Simulation summary

Calculations on TaCdO3 (#221) with SCAN yield a mean atomic volume of 12.6 A^3/atom. Calculations on Fe4As (P-43m) with PET-OMat-S (machine-learned potential) yield a mean atomic volume of 15.5 A^3/atom. With PBE+D3(BJ), we obtain for Zr2SSe2Te (#8) a mean atomic volume of 24.9 A^3/atom. Calculations on ordered W0.75Mo0.25O3 (#75) ((001) in-plane biaxial strain of -3%, no out-of-plane cell relaxation) with DFT-PBE (remark: doubtful) yield a CBM effective mass of 0.27 m₀. Calculations on ordered PdGe0.5Si0.5 (#123) with DFT-PBEsol yield an electronic density of states near the Fermi level (within about 0.2 eV) of 0.402 states/eV per atom and an average Fermi velocity of 8.054 10⁵ m/s. Calculations on ordered Zr0.75Ti0.25O2 (#38) (under an applied pressure of 4 GPa) with SevenNet-0 (machine-learned potential) yield a mean atomic volume of 11.1 A^3/atom. With DFT-PBE, we obtain for TaO2F (P4/mmm) (-1.2% uniaxial strain along [001]) a lattice parameter along the a axis of 3.889 Å, a lattice parameter c of 4.059 Å, a density ρ of 6.273 g/cm3, an avg. NN distance r_NN of 1.966 Å, a smallest first-neighbour distance of fluorine of 2.030 Å and a longest F bond length in the first coordination shell of 2.030 Å. With DFT-PBEsol, we obtain for InCuAg2 (#156) ((0001)-plane biaxial strain: +0.75%) (remark: doubtful: the k-mesh, or the interpolation on it, may be too coarse) an electronic density of states near the Fermi level (within about 0.2 eV) of 0.306 states/eV per atom. With DFT-r2SCAN, we obtain for ordered Zr0.25Ti0.75Si2 (#38) (uniaxial strain ∥ [100]: -0.75%) a lattice parameter along the a axis of 7.122 Å, a lattice parameter b of 3.582 Å, a lattice parameter c of 13.92 Å, a density ρ of 4.298 g/cm3, an avg. NN distance r_NN of 2.497 Å and a smallest first-neighbour distance of silicon of 2.356 Å. With DFT-PBE, we obtain for NiCoMn2Sb2 (#160) ((11-20)-plane biaxial strain: +0.8%) (remark: doubtful: the average over energy may be far from the value at the Fermi level itself, and can even change the other way) an electronic density of states near the Fermi level (within about 0.2 eV) of 0.413 states/eV per atom and a DOS spin polarization near E_F of 80.00 %. Calculations on TiBaO3 (#6) with HSEsol yield a theoretical band gap E_g of 3.41 eV. When TiBaO3 (perovskite, P4mm) is measured, the band gap is 3.22 eV. Calculations on ordered In0.5Ga0.5Sb (#166) with PET-MAD-S 1.6 (machine-learned potential) yield a Voigt–Reuss–Hill shear modulus of 22.92 GPa, a polycrystalline Young's modulus (Hill) of 60.15 GPa, a second-order elastic constant C11 of 81.66 GPa, a second-order elastic constant C12 of 32.25 GPa, a second-order elastic constant C13 of 45.93 GPa and a second-order elastic constant C33 of 69.02 GPa. With DFT (LDA), we obtain for Sn3GeO8 (C2/m) (+1.5% biaxial strain in the (010) plane) a reciprocal of the direction-averaged inverse hole effective mass of 1.609 m₀. Calculations on ordered Sc0.8In0.2N (#166) (uniaxial strain ∥ [11-20]: -1.5%) with PET-MAD-S 1.6 (machine-learned potential) yield a mean atomic volume of 11.4 A^3/atom. With DFT-PBEsol, we obtain for Zn2BeS2Se (#156) a Debye characteristic temperature from elastic data of 371.8 K. With PET-OMat-S (machine-learned potential), we obtain for NiSnTe2 (#166) a second-order elastic constant C44 of 34.28 GPa, a Poisson's ratio (Hill) of 0.330, a polycrystalline longitudinal sound velocity of 3.485 km s⁻¹, a transverse sound velocity v_t of the polycrystalline aggregate of 1.756 km s⁻¹ and a Debye characteristic temperature from elastic data of 202.3 K. Calculations on ordered Ga0.75Al0.25P (#8) with SevenNet-0 (machine-learned potential) yield an E_f of -0.48 eV atom⁻¹. With DFT-PBEsol, we obtain for In2GaAl3P6 (Cm) (+2% uniaxial strain along [010]) a theoretical band gap E_g of 1.32 eV. Calculations on B3 MgO (in the ZnO lattice) with SCAN (remark: without LO-TO splitting) yield a top zone-centre optical mode of 516 cm⁻¹. Experimentally, unstrained MgO (rocksalt, Fm-3m) has a highest zone-centre phonon of 396 cm⁻¹ (single crystal, 300 K, infrared spectroscopic ellipsometry). With rev-vdW-DF2, we obtain for WSnS4 (#10) a Voigt–Reuss–Hill shear modulus of 28.09 GPa and a polycrystalline Young's modulus (Hill) of 68.51 GPa. With DFT-PBE, we obtain for ordered Ga0.6Al0.4Sb (#160) (under an applied pressure of 1.5 GPa) a lattice parameter along the a axis of 4.359 Å, a lattice parameter c of 53.32 Å, a density ρ of 4.952 g/cm3 and an avg. NN distance r_NN of 2.666 Å. Calculations on GaP (#186) (in the GaAs lattice) with DFT-PBE yield a Voigt–Reuss–Hill shear modulus of 42.40 GPa, a polycrystalline Young's modulus (Hill) of 93.40 GPa, a second-order elastic constant C11 of 100.5 GPa, a second-order elastic constant C12 of 13.45 GPa and a second-order elastic constant C13 of 3.50 GPa. Measurements on unstrained GaP (F-43m) find a shear modulus of 56.5 GPa and a Young's modulus of 140 GPa. Calculations on ordered Ta0.5Nb0.5Mo (#35) with DFT-PBEsol yield a minimum optical phonon frequency ω_min at the Γ point (imaginary modes negative) of 97.42 cm⁻¹. Calculations on Hf2BiKO6 (#38) with MACE-MPA-0 (machine-learned potential) yield a minimum optical phonon frequency ω_min at the Γ point (imaginary modes negative) of 39.23 cm⁻¹. With BLYP, we obtain for Ru2SrBaO6 (#225) an electronic density of states near the Fermi level (within about 0.2 eV) of 0.495 states/eV per atom, a DOS spin polarization near E_F of 2.14 % and a maximum local spin moment of 1.067 Bohr magnetons. Calculations on ordered Ge0.5Si0.5O2 (#10) with HSE06+D3(BJ) yield a theoretical band gap E_g of 5.14 eV. Calculations on Ir2Co3Al5 (P-6m2) with PET-OMat-S (machine-learned potential) yield an E_f of -0.01 eV atom⁻¹. With DFT-PBE, we obtain for TiTaRu2 (Fm-3m) a density ρ of 11.68 g/cm3, an avg. NN distance r_NN of 2.710 Å, a lattice parameter along the a axis of 6.258 Å and an average distance from the Ta site to its 8 nearest neighbors of 2.710 Å. With DFT-PBEsol, we obtain for TaTiC2 (#123) a mean atomic volume of 10.5 A^3/atom. Calculations on HfTiS4 (P-4m2) with DFT-PBEsol yield an E_f of -1.18 eV atom⁻¹. With GW (G0W0 from PBE), we obtain for rock salt KI (under an applied pressure of 6 GPa) a theoretical band gap E_g of 6.40 eV. In the lab, KI (Fm-3m) at ambient pressure shows a band gap of 6.34 eV. With DFT-r2SCAN, we obtain for SnS (Fm-3m) (on the lattice of PbS) a K_0 of 41 GPa. Experiment gives unstrained SnS (gamma) a bulk modulus of 86 GPa.